Computed values

MnCo2Al4 (R-3m) by r2SCAN+rVV10 (remark: not the ground state) -> N(E) within ~0.2 eV of EF 0.363 states/eV per atom, spin polarization near EF -28.10 %, largest atomic spin magnetic moment 3.255 Bohr magnetons
CuGaGe2O6 (R3, No. 146), keeping the CuGaSn2O6 lattice by PBEsol -> N(E) within ~0.2 eV of EF 0.722 states/eV per atom
AuPS2 (Cm, No. 8), +2.4% uniaxial deformation along [001] by HSE06+D3 -> longest S–X distance (X = first-shell neighbor) 2.104 angstrom, mean lateral strain ε_lat -0.680 %
CsK2Na2H5 (C2/m) by SevenNet-l3i5 (machine-learned potential) (remark: without LO-TO splitting) -> highest phonon wavenumber at q = 0 (without LO–TO splitting) 808 cm^-1
ordered HfRhAs0.5P0.5 (P-4m2, No. 115) by PBEsol -> theoretical lowest direct band-gap energy E_dir 0.687 eV
GeS2 (I-42d), +1.2% biaxial strain in the (110) plane by rev-vdW-DF2 (remark: doubtful: it relaxed to a cell whose proportions differ from the given one's by over 8%) -> total energy per atom referenced to zero strain 1.148 meV/atom, mean in-plane stress σ∥ (positive = tensile) 0.651 GPa
ordered Mg0.5Zn0.5O (I41/amd, No. 141), (001)-plane biaxial strain: -2.25% by PBEsol -> average volume per atom 9 A^3/atom
AgF5KORbTi (Imm2, No. 44) by SevenNet-l3i5 (machine-learned potential) -> frequency of the lowest Γ-point optical mode (negative values denote imaginary frequencies) -66.59 cm^-1
ordered Mg0.75Zn0.25Se (R-3m, No. 166) by r²SCAN -> frequency of the lowest Γ-point optical mode (negative values denote imaginary frequencies) 50.86 cm^-1, mean electronic dielectric constant ε∞ 6.674, n∞ (orientational average) 2.583
BiF6Tl (R-3, No. 148), +2.4% biaxial strain parallel to (10-10), zero out-of-plane strain by r²SCAN -> static dielectric constant ε0 10
AgAuPt2Zr8 (I4/mmm, No. 139) by PBEsol -> average volume per atom 20 A^3/atom
Ba2Ag2SeTeF2 (P4mm), +1.5% biaxial strain in the (100) plane by PBEsol+D3(BJ) -> average volume per atom 22 A^3/atom
Cs2HgTe (Fm-3m, No. 225) by PET-OMat-S (machine-learned potential) -> ΔEf -0.8 eV per atom
B3CMo6 (Amm2, No. 38) by HSE06 -> theoretical bandgap energy 0.0 eV
Rb2HfIBr5 (I4mm), +2.25% shear strain between [110] and [001] by PBEsol (remark: without LO-TO splitting) -> highest phonon wavenumber at q = 0 (without LO–TO splitting) 198 cm^-1
Fe2RhTa (I4/mmm, No. 139), keeping the CrFe2Rh lattice by vdW-DF-cx+SOC -> N(E) within ~0.2 eV of EF 1.089 states/eV per atom, largest atomic spin magnetic moment 0.676 Bohr magnetons, highest atom-resolved orbital moment mL in absolute value 0.024 Bohr magnetons
Ti3Rh (Pm-3m) by r²SCAN -> crystallographic density Dx 6.424 g/cc, mean nearest-neighbor separation 2.824 angstrom, cell length a 3.994 angstrom, ⟨dNN⟩ (Ti site, 12-fold coordination) 2.824 angstrom
huanzalaite (magnesium tungstate), (001)-plane biaxial strain: +0.8% by r2SCAN+rVV10 -> average volume per atom 11 A^3/atom [lab value: unstrained MgWO4 (P2/c): volume 10.98 Å³/atom (diffraction)]
ordered Zn0.5Hg0.5Se0.5Te0.5 (P3m1, No. 156) by Stillinger-Weber (force field) -> shear modulus (VRH average) 17.35 GPa, E_Hill 46.78 GPa, elastic stiffness constant C11 76.65 GPa, elastic stiffness constant C12 40.50 GPa, elastic stiffness constant C13 37.28 GPa, elastic stiffness constant C33 78.12 GPa
C2TaW2 (Immm, No. 71) by PBEsol -> average volume per atom 12 A^3/atom
ordered Mg0.25Cd0.75S0.5Te0.25Se0.25 (Cm, No. 8) by r²SCAN -> ΔEf -0.9 eV per atom
BiCuSn (F-43m, No. 216) by r²SCAN -> ΔEf 0.2 eV per atom
ordered La3Sn0.5Si0.5C (Fm-3m, No. 225) by vdW-DF3-opt1 -> theoretical bandgap energy 0.0 eV
B3 magnesium selenide by r²SCAN -> directionally averaged lattice thermal conductivity κL at 300 K 27.41 W m-1 K-1, average lattice thermal conductivity of the isotopically pure crystal at 300 K 30.43 W m-1 K-1